Calculated properties

r2SCAN+D3(BJ) gives ordered Zr0.5Ti0.5Se2 (P2/m) (biaxially strained by -2% in the (001) plane) a volume of 22.9 Å³ per atom. Measurements on unstrained Zr0.5Ti0.5Se2 (P2/m) find a volume of 23.13 Å³/atom (diffraction). PET-OMat-S (machine-learned potential) predicts that Ta2NbN3 (P-6) has a shear modulus (Hill average) of 174.6 GPa, a Young's modulus (Hill average) of 438.4 GPa, an elastic constant C11 of 501.6 GPa, an elastic constant C12 of 214.2 GPa, an elastic constant C13 of 160.2 GPa and an elastic constant C33 of 622.6 GPa. PBEsol gives Sn4PbMgSe6 (C2/m) a reflectance at 589 nm of 59.30 %, a refractive index at 589 nm of 4.946, an extinction coefficient at 589 nm of 3.641, a refractive index at 193 nm of 1.367 and an extinction coefficient at 193 nm of 1.765. rVV10 gives CB4Cl6O (R3m) (applied [11-20]–[0001] shear of +1.5%) (remark: doubtful: the result may have an error that comes from the set-up or the analysis) a hole mass (harmonic mean over directions) of 5.545 m_e.